At the r²SCAN level, RbVReO₆ (space group Ima2) shows a maximum local spin moment of 0.960 Bohr magnetons.
At the AM05 level, Sr₂ScRuO₆ (space group R3̄) (in the unit cell of Sr₂LaRuO₆) shows a maximum local spin moment of 1.830 Bohr magnetons. When unstrained Sr2ScRuO6 (P21/c) is measured, the ordered moment is 1.97 μB (for Ru, 3 K, neutron powder diffraction).
According to PBE, CrFeO₃ (space group R3̄) has a maximum local spin moment of 3.763 Bohr magnetons.
According to PBE, KCr3O8 (space group C2/m) (+2% uniaxial strain along [001]) has a maximum local spin moment of 2.664 Bohr magnetons.